DFT results

At the DFT (r2SCAN) level, Pt₄W in I4/m, #87 shows a cell length a of 6.248 angstrom, a lattice parameter c of 3.898 angstrom, a mass density of 21.04 g/cm3, an average distance from each atom to its closest neighbor of 2.740 angstrom and a mean interatomic distance between tungsten and its 12 nearest neighbouring atoms of 2.768 angstrom.

According to hybrid DFT (HSE06), NaMoTl2F6 in Fm-3m (+2% biaxial strain in the (111) plane) has a cell length a of 8.776 angstrom, a mass density of 6.313 g/cm3, an average distance from each atom to its closest neighbor of 2.280 angstrom, a distance from sodium to the closest atom in its first coordination shell of 2.331 angstrom, a distance from Na to its farthest first-shell neighbor of 2.331 angstrom and a (111) out-of-plane strain of -1.873 %. Measurements on unstrained NaMoTl2F6 (Fm-3m) find a = 8.649 Å (diffraction). Measurements on unstrained NaMoTl2F6 (elpasolite, Fm-3m) find a density of 6.45 g/cm³ (powder).

At the DFT (r2SCAN) level, Pt₂LaSrP₂ in P-3m1, #164 shows a cell length a of 4.173 angstrom, a lattice parameter c of 8.597 angstrom, a mass density of 8.691 g/cm3 and an average distance from each atom to its closest neighbor of 2.680 angstrom.

According to DFT (r2SCAN), w-boron arsenide has a cell length a of 3.367 angstrom, a lattice parameter c of 5.578 angstrom, a mass density of 5.197 g/cm3, an average distance from each atom to its closest neighbor of 2.067 angstrom and a mean interatomic distance between arsenic and its 4 nearest neighbouring atoms of 2.072 angstrom. When BAs (F-43m) is measured, the density is 5.22 g/cm³.

According to DFT (r2SCAN), AgSrO₂ in P4/mmm, #123 has a cell length a of 4.199 angstrom, a lattice parameter c of 3.360 angstrom, a mass density of 6.378 g/cm3, an average distance from each atom to its closest neighbor of 2.247 angstrom, a distance from strontium to the closest atom in its first coordination shell of 2.689 angstrom and a distance from Sr to its farthest first-shell neighbor of 2.689 angstrom.

At the DFT (r2SCAN) level, IrRuTiMg in F-43m, #216 ((111) biaxial strain, ε = -2%) shows a cell length a of 6.107 angstrom, a mass density of 10.67 g/cm3, an average distance from each atom to its closest neighbor of 2.619 angstrom, a distance from titanium to the closest atom in its first coordination shell of 2.615 angstrom, a distance from Ti to its farthest first-shell neighbor of 2.731 angstrom and a (111) out-of-plane strain of 1.917 %.

According to DFT (r2SCAN), silver aluminum sulfide in R-3m, #166 ((0001) biaxial strain, ε = +1%) has a cell length a of 3.561 angstrom, a lattice parameter c of 21.77 angstrom, a mass density of 4.147 g/cm3, an average distance from each atom to its closest neighbor of 2.371 angstrom, a distance from aluminum to the closest atom in its first coordination shell of 2.418 angstrom and a distance from Al to its farthest first-shell neighbor of 2.418 angstrom. When unstrained AgAlS2 (chalcopyrite, I-42d) is measured, the density is 3.94 g/cm³.

According to HSE06+D3, nickel dioxide in P6₃mc, #186 ((0001) biaxial strain, ε = -0.75%) has a cell length a of 2.740 angstrom, a mass density of 5.042 g/cm3, an average distance from each atom to its closest neighbor of 1.840 angstrom, a distance from nickel to the closest atom in its first coordination shell of 1.840 angstrom, a distance from Ni to its farthest first-shell neighbor of 1.840 angstrom and a (0001) out-of-plane strain of 0.596 %.